Simulation summary

Q: What does MACE-MPA-0 (machine-learned potential) give for TiZrAs (No. 139) (at 15 GPa)?
A: The lowest zone-centre optic mode frequency (negative when imaginary) is 132.1 1/cm.

Task: estimate the DFT-LDA result for Al2ScYN4 (No. 160) (remark: doubtful: it includes the strain energy of another functional's geometry).
Answer: formation energy from the elements -1.7 eV atom⁻¹

Task: estimate the vdW-DF-cx result for ZnHg2Cd2S5 (No. 119).
Answer: calculated energy gap 0.6 eV

Q: What does HISS give for GaPt2Zn (No. 139)?
A: The calculated energy gap is 0.0 eV.

Q: What does GGA-PBEsol give for NaRbGe2H6 (No. 6) (on the lattice of KNaGe2H6) (remark: without LO-TO splitting)?
A: The highest-frequency Γ mode without LO–TO splitting is 1735 1/cm.

Q: What does HSE06 hybrid DFT give for ZrBe5 (No. 191)?
A: The calculated energy gap is 0.0 eV.

Task: estimate the HSEsol result for ordered AgBr0.5Cl0.5 (No. 65).
Answer: calculated energy gap 2.3 eV

Q: What does MACE-MPA-0 (machine-learned potential) give for VMnIrNi (Pmmm) (-1% uniaxial strain along [100])?
A: The average volume per atom is 13 Å³/atom.

Q: What does HSE06 hybrid DFT give for Hg3SSe2 (P3m1) (on the lattice of Cd3SSe2)?
A: The calculated energy gap is 0.0 eV.

Task: estimate the PBEsol+D3(BJ) result for Zn2InMg (No. 65).
Answer: DOS near E_F (about ±0.2 eV) 0.333 states/eV per atom and ⟨v_F⟩ 12.13 10⁵ m/s

Q: What does HSE06+BSE give for AuCa2O2I (No. 166)?
A: The lowest direct exciton binding energy is 0.745 eV, the lowest bright exciton energy is 2.933 eV and the refractive index n at 589 nm with electron-hole interaction is 2.357.

Q: What does r2SCAN meta-GGA give for PtNi5 (P4/mmm) (remark: without LO-TO splitting)?
A: The highest-frequency Γ mode without LO–TO splitting is 283 1/cm.

Task: estimate the GGA-PBEsol result for ZnMgRbBO3Br2 (No. 146).
Answer: average volume per atom 24 Å³/atom

Q: What does MACE-MPA-0 (machine-learned potential) give for SnCoSi (No. 216)?
A: The VRH shear modulus G is 38.95 GPa, the Hill Young's modulus E_H is 106.7 GPa, the elastic stiffness coefficient c11 is 197.7 GPa, the elastic stiffness coefficient c12 is 105.2 GPa, the elastic stiffness coefficient c44 is 34.71 GPa and the VRH Poisson's ratio is 0.369.

Task: estimate the vdW-DF3-opt2 result for PtV3N (No. 221).
Answer: DOS near E_F (about ±0.2 eV) 0.911 states/eV per atom

Q: What does HSE06 hybrid DFT give for Ca2Ta2O7 (C2/m)?
A: The calculated energy gap is 6.2 eV.

Task: estimate the rVV10 result for TiMo3S2Se6 (P3m1) (-3% biaxial strain in the (0001) plane).
Answer: calculated energy gap 0.0 eV

Task: estimate the PET-OMat-S (machine-learned potential) result for Cd4Te3O (No. 215).
Answer: VRH shear modulus G 11.00 GPa, Hill Young's modulus E_H 30.41 GPa, highest Gamma-point phonon wavenumber of the calculated cell 307.4 1/cm, alloy formation enthalpy from the F-43m parent compounds CdTe and CdO 100.6 meV/atom, VRH Poisson's ratio 0.382 and longitudinal acoustic velocity (polycrystalline average) 3.155 km/s

Task: estimate the r2SCAN meta-GGA result for SrZnAs (C2/m) (on the lattice of SrZnP) (remark: without LO-TO splitting).
Answer: highest-frequency Γ mode without LO–TO splitting 211 1/cm

Q: What does r2SCAN meta-GGA give for K3O4Cl (No. 139)?
A: The lowest zone-centre optic mode frequency (negative when imaginary) is 43.55 1/cm.

Q: What does HSE06 hybrid DFT give for B19 IrMo (No. 51) (remark: without LO-TO splitting)?
A: The highest-frequency Γ mode without LO–TO splitting is 226 1/cm.

Task: estimate the r2SCAN meta-GGA result for SnHfO4 (No. 12).
Answer: calculated energy gap 3.5 eV

Q: What does HSE06 hybrid DFT give for IrSc4Mg3 (No. 123) (remark: doubtful: it includes the strain energy of another functional's geometry)?
A: The formation energy from the elements is -0.4 eV atom⁻¹.

Q: What does PET-OMAD-S (machine-learned potential) give for Sc4As3Se (No. 221)?
A: The longitudinal acoustic velocity (polycrystalline average) is 5.633 km/s, the speed of sound (shear waves, polycrystal) is 3.250 km/s and the Debye temperature derived from elastic moduli is 397.4 K.

Q: What does GGA-PBEsol give for BaSi2 (barium silicide) (No. 191) (-1% uniaxial strain along [11-20])?
A: The DOS near E_F (about ±0.2 eV) is 0.579 states/eV per atom, the ⟨v_F⟩ is 5.489 10⁵ m/s, the E(ε) − E(0) is 0.335 meV/atom and the uniaxial stress σ (positive in tension) is -0.519 GPa.

Q: What does r2SCAN meta-GGA give for rock-salt indium monophosphide?
A: The DOS near E_F (about ±0.2 eV) is 0.507 states/eV per atom and the ⟨v_F⟩ is 6.991 10⁵ m/s.

Task: estimate the rev-vdW-DF2 result for RhSrGe3 (No. 107) (at 7.5 GPa).
Answer: DOS near E_F (about ±0.2 eV) 0.327 states/eV per atom

Task: estimate the GGA-PBEsol result for Ca2Pd3Ga (R-3m).
Answer: electron-phonon resistivity at 300 K 14 μΩ cm

Q: What does HSE06 hybrid DFT give for ordered Sn0.25Si0.75 (No. 8) (-1.5% biaxial strain in the (001) plane)?
A: The calculated direct band gap is 1.085 eV, the E(ε) − E(0) is 5.446 meV/atom and the average in-plane normal stress (+ tensile, − compressive) is -2.539 GPa.

Task: estimate the MACE-MPA-0 (machine-learned potential) result for Ba2Au4ZnGaIn2 (C222) (+2% biaxial strain in the (001) plane).
Answer: E(ε) − E(0) 3.340 meV/atom and average in-plane normal stress (+ tensile, − compressive) 1.055 GPa

In the lab, Rh3Y2Ge (R-3m) shows a = 5.552, c = 11.82 Å (X-ray diffraction).
Task: estimate the r2SCAN meta-GGA result for Rh3Y2Ge (No. 166).
Answer: a-axis lattice constant 5.571 Å, c lattice constant 11.82 Å, calculated density 8.768 g cm⁻³ and mean nearest-neighbour distance 2.661 Å

Task: estimate the rev-vdW-DF2 result for AlCuNiZr (No. 216) (+0.75% biaxial strain in the (001) plane).
Answer: DOS near E_F (about ±0.2 eV) 0.454 states/eV per atom, ⟨v_F⟩ 3.725 10⁵ m/s, E(ε) − E(0) 0.705 meV/atom and average in-plane normal stress (+ tensile, − compressive) 1.159 GPa